Simulation summary

Q: What does PBE+D3(BJ) give for InGa2Al2Sb5 (Imm2, no. 44)?
A: The electron effective mass is 0.03 m_e.

Q: What does DFT (LDA) give for AsSbSeTe2 (R3m, no. 160) (remark: doubtful: the gap is so narrow that the bands may be inverted)?
A: The directional harmonic mean hole mass ⟨1/m_h*⟩⁻¹ is 0.117 m_e.

Task: estimate the PET-MAD-S 1.6 (machine-learned potential) result for Ga7InN8 (Cmmm).
Answer: heat of formation -0.14 eV atom⁻¹

Task: estimate the DFT-PBEsol result for Li2Sn2C3 (R3m) (at 6 GPa).
Answer: volumetric change -5.598 %

Task: estimate the rev-vdW-DF2 result for BaMnAsCl (Cm, no. 8).
Answer: maximum spin magnetic moment on a single atom 4.010 μ_B

Task: estimate the DFT-PBEsol result for TaWRh6 (P4/mmm, no. 123).
Answer: volumetric mass density 14.49 g/cm³, mean nearest-neighbour distance 2.691 Å, length of lattice vector a 3.831 Å, cell parameter along the c axis 7.670 Å and mean Rh-site bond distance (CN = 12) 2.710 Å

Task: estimate the GW (G₀W₀@PBE) result for CsSnClI2 (P4/mmm, no. 123) (at 1 GPa).
Answer: calculated energy gap 0.77 eV

Q: What does DFT-PBEsol give for Ca3Ru2 (P4132, no. 213)?
A: The heat of formation is 0.30 eV atom⁻¹.

Q: What does PBE+D3 give for NaBSe2 (Cm, no. 8) (at 5 GPa)?
A: The near-Fermi-level density of states (DOS, window half-width ≈ 0.2 eV) is 0.365 states/eV per atom and the avg. Fermi velocity v_F is 3.015 10⁵ m/s.

Task: estimate the DFT-PBE result for HgZnS2 (P3m1, no. 156).
Answer: bulk elastic modulus 57 GPa

Q: What does optB88-vdW give for MoWO5 (I4mm, no. 107)?
A: The near-Fermi-level density of states (DOS, window half-width ≈ 0.2 eV) is 0.424 states/eV per atom.

Q: What does DFT-PBEsol give for Li4TeO5 (P-1) (-4.5% biaxial strain in the (010) plane, other dimensions held)?
A: The calculated energy gap is 3.20 eV.

Q: What does DFT (r2SCAN) give for InGaO3 (C2/m, no. 12)?
A: The volumetric mass density is 6.701 g/cm³, the mean nearest-neighbour distance is 1.968 Å, the length of lattice vector a is 11.22 Å, the length of lattice vector b is 3.140 Å, the cell parameter along the c axis is 6.756 Å and the lattice parameter β (conventional cell) is 104.5 °.

Q: What does DFT-PBE give for CdHgSe2 (R3m)?
A: The volume is 30.2 Å³/atom.

Q: What does DFT-PBE give for HfCoSi2 (Immm, no. 71)?
A: The volume is 14.0 Å³/atom.

Task: estimate the PBE+D3(BJ) result for Ti4S4SeTe3 (Pm, no. 6).
Answer: heat of formation -0.99 eV atom⁻¹

Task: estimate the GW (G₀W₀@PBE) result for CdF2 (P42/mnm, no. 136).
Answer: calculated smallest direct gap 5.549 eV
Experimentally, CdF2 (Fm-3m) has a smallest direct gap of 8.7 eV.

Task: estimate the PET-OMat-S (machine-learned potential) result for HfZrAl6 (I4mm, no. 107).
Answer: volume 17.3 Å³/atom

Task: estimate the DFT (LDA) result for ScMg2TaO6 (Fm-3m).
Answer: electron effective mass 0.27 m_e

Task: estimate the DFT-PBEsol result for Mn4N (Pm-3m, no. 221) (+2.4% biaxial strain in the (111) plane, other dimensions held) (remark: doubtful).
Answer: mean nearest-neighbour distance 2.023 Å, minimum first-shell distance around Mn 1.872 Å and longest center-to-vertex distance in the Mn coordination polyhedron 2.668 Å

Q: What does PET-OMat-S (machine-learned potential) give for SnSi3C2Ge2 (Amm2, no. 38)?
A: The lowest optical phonon frequency at Γ (imaginary shown as negative) is -35.50 cm^-1.

Q: What does hybrid DFT (HSE06) give for a nanosheet of HfPtS2Se2?
A: The electron affinity (EA) is 4.73 eV.

Task: estimate the DFT-PBE result for La2MoFeGe2 (P-4m2, no. 115) (on the lattice of La2MoFeSi2).
Answer: calculated energy gap 0.00 eV

Task: estimate the DFT (r2SCAN) result for a nanosheet of Ga4TeSeS2 (remark: doubtful).
Answer: electron affinity (EA) 3.97 eV